Calculated properties

compound  symmetry  system  method  remark  result  measured
(101) CaAu₂Si₂ surface  I4/mmm  outermost layer half a layer of Ca, subsurface Au  r2SCAN  -  outward relaxation of surface Ca atoms relative to the slab center -0.26 Å  -
(100) half-Heusler LiAlSi surface  -  outermost layer half a layer of Si, subsurface LiAl  r2SCAN  -  outward relaxation of surface Si atoms relative to the slab center 0.14 Å  -
WGe₂  Pnma  dilute limit of Zr doping  r2SCAN  it replaces W  enthalpy of dissolution per solute atom at saturation 0.93 eV; volume change 8.1 Å³ per solute atom  -
Na2Se3  Pnma  -  r²SCAN with HSE06 band edges  -  p-type pinning level above the valence band edge -0.52 eV  -
Sr3MnSi2O8  P-3m1  (0001) surface, ending in O over half a plane of Sr and Si, from the bulk band edges  r²SCAN+U  -  E_vac − E_CBM 1.16 eV  -
orthorhombic palladium(II) iodate  Pbca, orthorhombic  substitutional Nd on the Pd site, in equilibrium with the phases into which the crystal would decompose  r²SCAN+rVV10 with HSE06 band edges  further charges may be stable  formation energy (charge +1, Fermi level at VBM) 0.32 eV; formation energy (charge 0, Fermi level at VBM) 2.37 eV  -
(102̄) SrSbAs surface  P2₁/m  outermost layer Sb, subsurface Sr  r²SCAN+rVV10  -  work function Φ 3.75 eV  -
orthorhombic BiVO₄  -  lead-for-bismuth substitution (Pb(Bi))  r²SCAN with HSE06 band edges  -  (+/−) transition level above the valence band 0.95 eV; (+/−) transition level below the conduction band 2.79 eV  -
HfSiO4  I41/amd  Al on Si's site next to P on Si's site  PBE0  Al_Si–P_Si(-2) has rearranged away from the named sites  (0/2−) transition level above the valence band 6.36 eV  -
Zn₀.₆₂₅Mg₀.₃₇₅TiO₃  R3̄  randomly substituted solid solution  HSE06  -  energy gap Eg from the VBM to the CB valley at k ≈ (0.13, 0.11, 0.35) 5.11 eV  -
SbP₅O₁₄  Pnma  oxygen self-interstitial (Oᵢ)  r²SCAN with HSE06 band edges  -  (2+/0) transition level above the valence band 1.37 eV; (2+/0) transition level below the conduction band 4.95 eV; (0/2−) transition level above the valence band 1.54 eV; (0/2−) transition level below the conduction band 4.79 eV  -
La  Im-3m  (100) surface, ending in La over La  r2SCAN  -  work function Φ 2.65 eV  La (P63/mmc): work function 3.5 eV (photoelectric measurement)
K6Pb2O5  P-1  (101) surface, ending in KPbO over O, from the bulk band edges  HSE06  -  valence band maximum below the vacuum level 4.04 eV  -
(001) Sc₄BBi₂ surface  I4/mmm  outermost layer Sc, subsurface Bi  r2SCAN  -  outward relaxation of surface Sc atoms relative to the slab center -0.08 Å  -
Ba₃Sc(CO₃)F₇  Cmcm  oxygen-site vacancy (V(O)), site 8g at 0.1 0.59 0.25  DD-RSH-CAM  further charges may be stable  (−/2−) double acceptor level above the valence band 9.47 eV; (−/2−) double acceptor level below the conduction band 0.98 eV  -
MoO₃  Pna2₁  molybdenum-site vacancy (V(Mo)), in the growth that favours it most  r²SCAN with HSE06 band edges  further charges may be stable  formation energy (charge +2, Fermi level at VBM) 4.59 eV; formation energy (charge +1, Fermi level at VBM) 5.85 eV; formation energy (charge 0, Fermi level at VBM) 7.19 eV; formation energy (charge -1, Fermi level at VBM) 8.72 eV; formation energy (charge -2, Fermi level at VBM) 10.13 eV; formation energy (charge -3, Fermi level at VBM) 13.41 eV  -
SrCu₂O₂  I4₁/amd  hydrogen interstitial (Hᵢ)  r²SCAN with HSE06 band edges  -  0–0 transition energy for hole capture starting from charge state 0 1.83 eV; relaxation energy for hole capture in charge state 0 0.93 eV; luminescence peak if a centre of charge 0 captures a hole radiatively 0.89 eV; luminescence band width at room temperature for capture of a hole by the defect with charge 0 0.56 eV  -
(011) CaBiVO₅ surface  Pbca  outermost layer O, subsurface O, CaV, O, O and BiO₂, from the bulk band edges  r2SCAN  -  E_vac − E_CBM 3.16 eV  -
IrPdB  Fdd2  dilute limit of Mo doping  r2SCAN  it replaces Pd  enthalpy of dissolution per solute atom at saturation 0.96 eV; volume change 0.8 Å³ per solute atom; impurity magnetic moment 0.8 Bohr magnetons  -
(0001) V₂AlC surface  R3m  outermost layer V, subsurface C and, on the other side, outermost layer Al, subsurface V  r2SCAN  -  mean specific surface energy 2.44 J/m²; mean direction-averaged surface stress (tensile positive) 1.0 N/m  -
(001) Pd₅AlI₂ surface  I4/mmm  outermost layer I, subsurface 2 Pd  r²SCAN+rVV10  -  outward relaxation of surface I atoms relative to the slab center 0.02 Å  -
cubic ZnS  -  vacancy–aluminum defect pair (V(Zn)–Al(Zn))  HSE06  -  binding energy of the complex (positive means attraction) for (Al(Zn)-V(Zn))⁻ from Al(Zn)⁺ + V(Zn)²⁻ 0.98 eV  -
CuAlTeS  Cc  (11-1) surface, ending in S over Al, from the bulk band edges  HSE06  -  E_vac − E_CBM 3.21 eV  -
Hf3CN2  Immm  (001) surface, ending in HfN over HfC  r2SCAN  -  surface energy 2.69 J/m²  -